DFT results

When trigonal In6As5N (P31m) ((10-10) biaxial strain, ε = +1%) is calculated with r²SCAN, the atomic volume is 26.1 Å³ per atom.
When monoclinic La6As3PSe2 (C2) is calculated with SevenNet-0 (machine-learned potential), the atomic volume is 28.9 Å³ per atom.
We ran r2SCAN+D3(BJ) on monoclinic Sn4S5Se3 (Pm) and found that its atomic volume is 24.3 Å³ per atom.
When ZrNb3C3 (R3m) is calculated with PET-OMat-S (machine-learned potential), the atomic volume is 13.2 Å³ per atom.
We ran WC on AlSc3Ru2 (P4/mmm) and found that its atomic volume is 17.1 Å³ per atom.
When monoclinic La6P4TeSe (C2/m) is calculated with PBEsol (remark: doubtful: it relaxed to a cell whose proportions differ from the given one's by over 8%), the atomic volume is 27.7 Å³ per atom.
We ran LDA on orthorhombic NiPSe (Pmn21) and found that its atomic volume is 15.1 Å³ per atom.
We ran PBEsol on orthorhombic Ti3Mn3Ir2RhSn3 (Imm2) and found that its atomic volume is 14.6 Å³ per atom.
We ran PET-OMAD-S (machine-learned potential) on CdZn2S2Se (Cmc21) and found that its atomic volume is 21.9 Å³ per atom.
When HfTiSi2O8 (C222) (-2.25% uniaxial strain along [010]) is calculated with r²SCAN, the atomic volume is 10.5 Å³ per atom.
We ran PET-OMAD-S (machine-learned potential) on InGa4As4Sb (Cm) and found that its atomic volume is 24.9 Å³ per atom.
We ran r²SCAN on Mn3ZnS2Te2 (Pm) and found that its atomic volume is 25.4 Å³ per atom.
When cubic CaMgAg4 (F-43m) is calculated with LDA, the atomic volume is 19.1 Å³ per atom.
We ran TM on CsRbV2As4 (F-43m) and found that its atomic volume is 35.9 Å³ per atom.
We ran r²SCAN on tetragonal Ra2TeF2 (I4/mmm) and found that its atomic volume is 29.3 Å³ per atom.
When wurtzite beryllium telluride ((0001) biaxial strain, ε = +1.2%) is calculated with PET-MAD-S 1.6 (machine-learned potential), the atomic volume is 23.2 Å³ per atom.
We ran LDA on Zn4S2SeTe (Pm) (-1.6% uniaxial strain along [100]) and found that its atomic volume is 21.3 Å³ per atom.
When tetragonal Al2BP2As (I-4m2) ((001) biaxial strain, ε = -1.6%) is calculated with LDA, the atomic volume is 17.2 Å³ per atom.
When trigonal Ti2SSeTe2 (P3m1) is calculated with rVV10, the atomic volume is 24.6 Å³ per atom.
When cubic ZnCd2 (Fm-3m) is calculated with PET-OMat-S (machine-learned potential), the atomic volume is 22.7 Å³ per atom.
When triclinic Ge2S3Se (P1) is calculated with r2SCAN+D3(BJ), the atomic volume is 26.8 Å³ per atom.
Measurements on YAuSi (P63mc) find a volume of 20.03 Å³/atom (diffraction). When YAuSi (P63mc) is calculated with HISS+SOC, the atomic volume is 20.4 Å³ per atom.
We ran GAM on rhombohedral HgIn4P4Se (R3m) and found that its atomic volume is 27.3 Å³ per atom.
When Ag2InAlS2Se2 (P1) is calculated with LDA, the atomic volume is 23.2 Å³ per atom.